Simulation summary

## La2YSn (P4/mmm), neutral Y-on-Sn antisite, 32-atom cell, from the pure elements
PET-OMat-S (machine-learned potential) results
formation energy E_f: 2.50 eV

## Na4LiI5 (R-3m), neutral I vacancy (site 1 of 3), 30-atom cell
r²SCAN results
total magnetic moment per cell: 1 μ_B
maximum site-projected spin moment: 0.031 μ_B

## RbBrF6 (No. 166), (11-20) slab, 3.9 Å thick film
PBEsol results
ionisation energy: 8.31 eV

## barium calcium iridium oxide (BaCaIr2O8) (No. 5)
r²SCAN results
heat of formation: -1.55 eV per atom

## Hg7Se3Te4 (No. 8), gallium replacing mercury (site 6 of 7), 1/21 substitution
PBEsol results
calculated highest occupied to lowest unoccupied eigenvalue gap: 0.000 eV

## Rb2SeBr4 (No. 139)
vdW-DF3-opt1 results
calculated largest spacing between adjacent energy levels near the Fermi level: 1.623 eV
calculated highest occupied to lowest unoccupied eigenvalue gap: 1.623 eV

## potassium strontium tin bromide (K2SrSnBr6) (No. 146)
DSH results
calculated largest spacing between adjacent energy levels near the Fermi level: 5.476 eV
calculated highest occupied to lowest unoccupied eigenvalue gap: 5.476 eV

## ZrAg2In intermetallic (No. 225), (110) slab, 9.5 Å thick film
PBEsol results
E_vac − E_F: 4.55 eV

## Sc4ZrZn (P4/mmm), (110) surface, 9.1 Å film
HISS results
E_vac − E_F: 3.05 eV

## magnesium lanthanum silicide (Mg6La2Si3) (No. 157), neutral lanthanum-site vacancy, calculated in a cell of 66 atoms
HLE17 results
density of states N(E) averaged over approximately E_F ± 0.4 eV: 0.698 states/eV per atom

## titanium antimonide (Ti11Sb5) (No. 5), bismuth replacing antimony (site 1 of 2), 1/10 substitution
TM results
remark: doubtful: it includes the strain energy of another functional's geometry
substitution energy: 1.29 eV

## Cs2NaErF6 (I4/mmm), Rb substituting for Cs, 1 in 6
r2SCAN-L results
remark: not the ground state
maximum site-projected spin moment: 2.902 μ_B

## calcium zinc oxide (CaZnO2) (No. 152)
r²SCAN results
atomic volume: 13.7 Å³/atom

## Ba2MgAu4Zn3 (P-4m2), neutral Au vacancy (site 3 of 3), 30-atom cell, from the pure elements
WC results
remark: doubtful: it includes the strain energy of another functional's geometry
formation energy E_f: 1.83 eV

## wurtzite-stannite MgCu2SiS4, scandium replacing copper, 1/8 substitution
HISS results
remark: doubtful: this method may have relaxed the cell to another structure than the given one
calculated largest spacing between adjacent energy levels near the Fermi level: 1.977 eV
calculated highest occupied to lowest unoccupied eigenvalue gap: 0.873 eV
experiment: undoped MgCu2SiS4 (Pmn21): band gap 3.2 eV (powder, UV/Vis/NIR diffuse reflectance)

## Pd6Ag2Cu3 (R-3m)
PBEsol results
density of states N(E) averaged over approximately E_F ± 0.4 eV: 0.769 states/eV per atom

## Ti6GeSi2 (No. 157), neutral germanium-site vacancy, calculated in a cell of 54 atoms
N12 results
density of states N(E) averaged over approximately E_F ± 0.4 eV: 0.866 states/eV per atom

## tantalum tungsten telluride (Ta2WTe6) (No. 12)
rev-vdW-DF2 results
density of states N(E) averaged over approximately E_F ± 0.4 eV: 0.354 states/eV per atom

## AuCu2Zn intermetallic, thin (110)-oriented layer, thickness ≈ 9 Å, indexed as {101} in the underlying tetragonal cell, Cd substituted for the outermost Au
PBEsol results
remark: doubtful
E_vac − E_F: 4.59 eV

## Ca2Ag4Al5 (Fmmm), Zn substituting for Al (site 3 of 3), 1 in 15
PBEsol results
substitution energy: 0.00 eV

## ytterbium nickel phosphide (YbNi2P2) (No. 139), (100) slab, 11.5 Å thick film
r2SCAN+rVV10 results
remark: doubtful
density of states N(E) averaged over approximately E_F ± 0.2 eV: 1.046 states/eV per atom

## SrAs (P-6m2), (11-20) surface, 9.6 Å film
optB88-vdW results
E_vac − E_F: 2.72 eV

## Cd3Zn2Se2Te3 (No. 44), (100) slab, 6.5 Å thick film
PET-OMat-S (machine-learned potential) results
surface energy: 0.22 J/m²

## CsK2CoO2 (I4/mmm), neutral Cs interstitial, 30-atom cell
r2SCAN+rVV10 results
total magnetic moment per cell: 9.018 μ_B
maximum site-projected spin moment: 1.782 μ_B

## InBi (F-43m)
PBEsol results
density of states N(E) averaged over approximately E_F ± 0.4 eV: 0.131 states/eV per atom

## La8SiGe7 (Cm)
PBEsol results
density of states N(E) averaged over approximately E_F ± 0.4 eV: 0.804 states/eV per atom
alloy formation enthalpy from the Cmcm parent compounds LaGe and LaSi: 2.365 meV/atom

## CaAu2In (Fm-3m), Cd substituting for Au, 1 in 16
rMS-RPBEl results
remark: doubtful: it includes the strain energy of another functional's geometry
substitution energy: 0.56 eV

## HfTi4Se8Te2 (No. 164), neutral tellurium interstitial, calculated in a cell of 45 atoms
rVV10 results
density of states N(E) averaged over approximately E_F ± 0.4 eV: 0.498 states/eV per atom

## NiAsO4 (No. 109)
HSE06 results
remark: doubtful
conduction-band effective mass: 1.35 m0

## Cs2RuF2I3Br (Fmm2)
optB88-vdW results
remark: doubtful: it includes the strain energy of another functional's geometry
alloy formation enthalpy from the I4/mmm parent compounds Cs2RuF2Br4 and Cs2RuF2I4: 5.065 meV/atom

## Hf3Zr2C3N2 (P1)
HSE12s results
density of states N(E) averaged over approximately E_F ± 0.4 eV: 0.183 states/eV per atom

## Sb2Ge2O7 (C2/m)
r²SCAN results
atomic volume: 13.3 Å³/atom